Computed values

formula; space group; system; theory; remark; result; experiment
trirutile ZnSb₂O₆; -; -; rev-vdW-DF2; -; energy of formation -1.50 eV per atom; -
Ni3Ti-type ZrPd₃; -; -; r2SCAN; -; "lattice constant a 5.643 Å; lattice constant c 9.282 Å"; a = 5.61 Å (hP16)
chrysoberyl (BeAl₂O₄); -; -; optB86b-vdW; -; "lattice constant a 9.457 Å; lattice constant b 5.506 Å; lattice constant c 4.449 Å"; a = 9.415, b = 5.481, c = 4.428 Å (diffraction, on the paper's own axes)
Co₂B; I4/mcm; -; BLYP; -; volume 9.1 Å³ per atom; volume = 8.85 Å³/atom (diffraction)
spinel MnFe₂O₄; Fd3̄m; -; PBEsol+U; of the electrons alone, at long wavelengths, on the crystal relaxed again in that, with a U of 3.5 eV on Fe and 3.9 eV on Mn; "refractive index 2.58; birefringence 0.000"; refractive index = 2.3 (jacobsite, at 589 nm)
Tm2CdS4; Fd-3m; on the r2SCAN structure; G₀W₀@PBE; 4f levels left out; theoretical band gap 2.45 eV; optical gap = 2.4 eV (spinel, approximate, optical absorption)
rock-salt RbBr; Fm-3m; on the r2SCAN+rVV10 structure; r2SCAN+rVV10 with independent particles and r2SCAN+rVV10's gap, at 589 nm; -; "refractive index 1.66; birefringence 0.000"; refractive index = 1.553 (powder, at 589 nm, grain immersion in white light)
alunite (KAl₃(SO₄)₂(OH)₆); -; structure from r2SCAN relaxation; AFQMC; in a supercell of 26 atoms, carried to the infinite crystal by the RPA; volume 9.3 Å³ per atom; volume = 9.42 Å³/atom (diffraction)
Ba₄Ge₃S₉Cl₂; P6₃; -; r2SCAN+D4; -; volume 28.1 Å³ per atom; volume = 27.96 Å³/atom (293 K, diffraction)
YB₄; P4/mbm; -; PET-OMATPES (a learned potential that was trained on r2SCAN), at its own relaxed structure and not DFT's; -; energy of formation -0.67 eV per atom; formation enthalpy = -261.7 kJ/mol (UB4 type, 298 K, reaction calorimetry with Pt)
RbTi₂(PO₄)₃; R3̄c; -; RPBE; -; bulk modulus 106 GPa; bulk modulus = 104 GPa (R-3c, single crystal, high-pressure single-crystal XRD)
Th₂S₃; Pnma; -; OFR2; -; net moment 0.00 μB per atom; -